Computed values

Within Stillinger-Weber (force field), Hg2SSe [R3m, no. 160] is found to have a volume of 26.6 Å³ per atom.
Within PBEsol, Ag3Cu3Al2 [R-3m] is found to have a volume of 14.2 Å³ per atom.
Cu3PAs [Cmme, no. 67] was studied in PBE, where its volume equals 16.7 Å³ per atom.
GeSiO4 [P-421m] was studied in LDA, where its volume equals 8.3 Å³ per atom.
shandite (Ni3Pb2S2) was studied in vdW-DF2, where its volume equals 20.5 Å³ per atom. As measured, it has a volume of 17.51 Å³/atom (diffraction).
In4PAs2Sb [P3m1, no. 156] (P3m1 order with 30% unlike pairs) was studied in PBEsol, where its volume equals 29.0 Å³ per atom.
InVP2Br2 [P-6m2, no. 187] was studied in vdW-DF-cx, where its volume equals 23.1 Å³ per atom.
Within PBE, Al3P2As [P3m1, no. 156] is found to have a volume of 21.8 Å³ per atom.
Within MACE-MPA-0 (machine-learned potential), Li4Mg2SiSn [Cmm2] (+2% uniaxial strain along [001]) is found to have a volume of 17.7 Å³ per atom.
the bismuth scandium aluminum oxide BiScAl2O6 [I-42m, no. 121] (at 16 GPa) was studied in PET-OMAD-S+D3(BJ) (machine-learned potential), where its volume equals 9.2 Å³ per atom.
Within r2SCAN, the tantalum niobium carbide Ta3Nb2C5 [R-3m, no. 166] (-0.5% biaxial strain in the (0001) plane) is found to have a volume of 11.2 Å³ per atom.
Hf3VAlSi3 [Pm] was studied in LDA, where its volume equals 15.8 Å³ per atom.
the zirconium scandium indium carbide ZrScInC [P-6m2, no. 187] (-3% biaxial strain in the (10-10) plane) was studied in PBEsol, where its volume equals 17.2 Å³ per atom.
the hafnium tungsten oxide HfWO5 [Pmn2_1, no. 31] (at 2.5 GPa) was studied in PBE, where its volume equals 14.3 Å³ per atom.
intermetallic NiPd [Pm-3m, no. 221] was studied in EAM (force field), where its volume equals 13.3 Å³ per atom.
Cu4In3GaO8 [P-3m1] was studied in MACE-MPA-0 (machine-learned potential), where its volume equals 13.6 Å³ per atom.
Within PBE, the nickel hydride Ni2H [R-3m, no. 166] (-0.5% uniaxial strain along [0001]) is found to have a volume of 7.9 Å³ per atom.
the zirconium tungsten oxide ZrWO5 [Pm, no. 6] (-4.5% biaxial strain in the (100) plane) was studied in PET-MAD-S 1.6 (machine-learned potential), where its volume equals 12.8 Å³ per atom.
the magnesium zinc selenide MgZn3Se4 [P3m1, no. 156] (+3% biaxial strain in the (0001) plane) was studied in LDA, where its volume equals 23.5 Å³ per atom.
Within PBEsol, Sr4SeS3 [Pm-3m, no. 221] is found to have a volume of 27.5 Å³ per atom.
Within PBEsol, intermetallic FeIr2Sn3 [Cmmm, no. 65] is found to have a volume of 18.8 Å³ per atom.
SnSiGe2 [P3m1, no. 156] (P3m1 order with 17% unlike pairs) was studied in PBEsol, where its volume equals 24.9 Å³ per atom.
Pb3S2Se [I4/mmm, no. 139] (+1% uniaxial strain along [001]) was studied in PET-OMAD-S (machine-learned potential), where its volume equals 26.9 Å³ per atom.
MgCu2-type YPt2 was studied in PBE, where its volume equals 18.9 Å³ per atom. Measurements on YPt2 (Fd-3m) find a volume of 18.22 Å³/atom (diffraction).